In2GaSb3 [P3m1], (11-20) surface, 4.5-Å-thick slab; DFT-PBEsol; conduction band minimum below the vacuum level 3.83 eV
orthorhombic Cd2SnO4, (0 1 0) surface, 14.9-Å-thick slab; DFT (LDA); computed minimum direct band gap 0.476 eV
zinc-blende AlN, point defect Si_N, site fraction 1/27; DFT-PBE; ΔE_sub 8.38 eV
Mg2ZnO3 [P-3m1], point defect Mg_Zn⁰, +1.2% equibiaxial strain in (0001) ∥ cubic {111}, supercell size: 24 atoms; HSE06@PBE; computed largest E_g near the Fermi energy 5.398 eV; computed electronic gap between occupied and empty levels 5.398 eV
L11 PtCu, (11-20) surface, 8.2-Å-thick slab; DFT-PBEsol; electron work function 4.99 eV
VAl3O6 [R3]; vdW-DF-C09; computed largest E_g near the Fermi energy 2.707 eV; computed electronic gap between occupied and empty levels 0.000 eV
ScVAl2 [Pmmm], (1 1 0) surface, 6.9-Å-thick slab; DFT-PBE; electron work function 4.01 eV
GaAlP2 [P-4m2], Si substituting for Ga, 1 in 8; DFT-r2SCAN; length of lattice vector a 3.836 angstrom; c-axis length 5.483 angstrom; ⟨d⟩ from the doped site to its 4 NNs 2.283 angstrom; relative change in mean atomic volume -0.934 %
In2PSb [P3m1], (11-20) surface, 13.3-Å-thick slab; DFT-PBE; ionisation energy 4.66 eV
FeNi3 [Fm-3m]; WC; magnetic moment 1.11 μB/atom; vs experimental value: FeNi3 (Pm-3m): saturation moment per atom 1.183 μB (magnetic induction)
tetragonal NiCr2O4, point defect Au_Ni, site fraction 1/4; DFT-PBEsol; ΔE_sub 2.27 eV
Ti2ZrCN2 [I4/mmm]; DFT-PBEsol; ΔH_f -1.52 eV per atom
GeSc2Se2Te2 [Imm2], (1 0 0) surface, 14.0-Å-thick slab; DFT-PBE; computed electronic band gap 0.33 eV
InAlAsSb [R3m], (11-20) surface, 6.5-Å-thick slab; revPBE+D3 (remark: doubtful: it includes the strain energy of another functional's geometry); surface formation energy 0.63 J m-2
pyrite-type GeO2, (0 0 1) surface, 9.5-Å-thick slab; DFT-PBE; mean nearest-neighbour (NN) spacing 1.816 angstrom; z_max − z_min of the slab's atomic positions 9.195 angstrom; shortest interatomic distance 1.736 angstrom
Ti4N4SO [Cm]; DFT-PBE; atomic volume 17.2 Å3/atom
Li2GeO3 [Cmc2_1], (1 0 0) surface, 4.8-Å-thick slab; DFT-r2SCAN; surface formation energy 0.67 J m-2
Sn2GeSiO8 [P2/m]; BLYP; harmonic mean of the directional hole effective masses 1.438 m_0
rock-salt LiCl [Fm-3m], (110) surface, 3.6 Å film; MS2; conduction band minimum below the vacuum level 1.48 eV
SnGeSb4Te8 [P2/m]; rev-vdW-DF2; mean interlayer spacing ⟨d⟩ 13.77 angstrom
Rh3Co7Ru2 [P321]; DFT-PBEsol; atomic volume 11.7 Å3/atom
CaMg2As2 [C2/m]; DFT-PBE; frequency of the highest optical mode at Γ in the computed cell 321.4 cm^-1
Mg2SiGeO6 [R3]; DFT-HSE06; computed largest E_g near the Fermi energy 6.733 eV; computed electronic gap between occupied and empty levels 6.733 eV
Li2BiAsO6 [R3], point defect Si_As, site fraction 1/4; DFT-PBEsol; length of lattice vector a 5.170 angstrom; c-axis length 14.13 angstrom; ⟨d⟩ from the doped site to its 6 NNs 1.800 angstrom; relative change in mean atomic volume -0.884 %
GaSe, point defect Pb_Ga in a sheet, in-plane biaxial strain ε = +2%, substitution fraction 1/18; DFT-r2SCAN; ionisation energy 4.67 eV
CdI2, Al substituting for Cd in a sheet, under +2.25% of biaxial strain in its plane, 25% Al; DFT-r2SCAN (remark: doubtful); net spin magnetic moment per cell 1 μB
orthorhombic tridymite (SiO2) [C222_1], (1 1 0) surface, 13.2-Å-thick slab; MACE-MPA-0 (machine-learned potential); surface formation energy 1.69 J m-2; vs experimental value: SiO2 (phase not stated): mean surface energy 0.287 J/m²
Sn2SiGe3 [P3m1], point defect Ge_i⁰, 24-site supercell; DFT (LDA); DOS near E_F (about ±0.4 eV) 0.190 states/eV per atom
Ge4Se3Te, point defect Ga_Ge (next to 2 Se and 1 Te) in a sheet, site fraction 1/16; WC (remark: doubtful: the k-mesh, or the interpolation on it, may be too coarse); computed largest E_g near the Fermi energy 0.764 eV; computed electronic gap between occupied and empty levels 0.000 eV
TiVCu3In3 [P4mm]; DFT-PBEsol; DOS near E_F (about ±0.4 eV) 0.740 states/eV per atom
Zn [Fm-3m], (0 0 1) surface, 3.8-Å-thick slab; DFT-PBE (remark: doubtful: the k-mesh, or the interpolation on it, may be too coarse); DOS near E_F (about ±0.2 eV) 0.518 states/eV per atom
Cu2Sb-type MnAlGe [P4/nmm], (100) surface, 5.8 Å film; DFT-PBEsol; magnetic moment 0.75 μB/atom